| Formula | Space group | System | Method | Remark | Result | experimental value |
|---|---|---|---|---|---|---|
| ordered La$_{4}$AsSbSe$_{0.5}$S$_{1.5}$ | C2/m, monoclinic | - | r²SCAN | - | calculated band gap E$_{g}$ 0.00 eV | - |
| scheelite CeVO$_{4}$ | - | - | r²SCAN | doubtful: it includes the strain energy of another functional's geometry | E$_{f}$ -3.25 eV per atom | - |
| cesium iridium sulfide Cs$_{4}$IrS$_{4}$ | C2/m, monoclinic | ε_[100] = +3%, uniaxial | GGA-PBEsol | not the ground state | largest on-site spin moment 1.234 μ_B; strain-induced change in total energy 1.495 meV/atom; uniaxial stress (+ tensile, − compressive) 0.453 GPa | - |
| Ag-Rh-Co-Al compound AgRh$_{2}$CoAl$_{4}$ | R$\bar{3}$m, rhombohedral | - | MACE-MPA-0 (machine-learned potential) | - | bulk modulus 162 GPa | - |
| Sr-Au-Hg compound Sr$_{4}$AuHg$_{3}$ | Pmm2, orthorhombic | - | r²SCAN | - | calculated density 7.344 g/cc; mean nearest-neighbour distance 3.220 angstrom; unit-cell edge length a 4.418 angstrom; unit-cell parameter b 4.858 angstrom; c lattice constant 12.11 angstrom; average distance from the Hg site to its 2 nearest neighbors 3.095 angstrom | - |
| cesium rubidium osmium oxide CsRbOsO$_{4}$ | I$\bar{4}$, tetragonal | ordered, space group I$\bar{4}$, 78% unlike pairs | HSE | - | calculated band gap E$_{g}$ 2.40 eV | - |
| Pd-Au compound PdAu | R$\bar{3}$m, rhombohedral | - | WC | - | DOS near E$_{F}$ (about ±0.2 eV) 0.726 states/eV per atom; average v$_{F}$ 4.751 10⁵ m/s | - |
| CH$_{3}$N$_{3}$O$_{2}$S | P$\bar{1}$, triclinic | ε_[001] = +3%, uniaxial | HSE06+D3 | - | unit-cell edge length a 5.715 angstrom; unit-cell parameter b 5.854 angstrom; c lattice constant 7.901 angstrom; calculated density 1.747 g/cc; mean nearest-neighbour distance 1.210 angstrom; minimum first-shell coordination distance d$_{min}$ of C 1.088 angstrom | CH3N3O2S (P-1): a = 5.624, b = 5.95, c = 7.633 Å (single crystal, 120 K, single-crystal X-ray diffraction, on the paper's own axes) |
| strontium palladium lithium arsenide Sr$_{2}$PdLiAs$_{2}$ | Pmmn, orthorhombic | - | GGA-PBEsol | - | average volume per atom 23.2 Å³/atom | - |
| Zr4GaPbC2 | P-6m2 | - | r²SCAN | - | average volume per atom 17.8 Å³/atom | - |
| potassium cadmium chloride K$_{4}$CdCl$_{6}$ | R$\bar{3}$c, rhombohedral | -1.5% (0001) biaxial strain | MACE-MPA-0 (machine-learned potential) | - | strain-induced change in total energy 1.424 meV/atom; half-trace of the in-plane stress tensor (compression negative) -0.511 GPa | - |
| ordered Sn$_{0.4}$Ge$_{0.6}$Se | Immm, orthorhombic | +3% (001) biaxial strain | vdW-DF2 | - | average volume per atom 29.2 Å³/atom | - |
| BeCdSeTe | P$\bar{4}$m2, tetragonal | - | r²SCAN | - | calculated minimum direct band gap 1.723 eV | - |
| C$_{6}$H$_{12}$ | P2$_{1}$/c, monoclinic | at 2 GPa | rVV10 | - | CBM effective mass 1.42 m_e | - |
| magnesium molybdenum oxide Mg$_{3}$MoO$_{6}$ | C2/m, monoclinic | - | DFT-LDA | - | directionally averaged hole effective mass (harmonic mean) 2.467 m_e | - |
| NbCrTi$_{4}$Si$_{2}$C$_{8}$ | Pm, monoclinic | - | HSE | - | E$_{f}$ -0.06 eV per atom | - |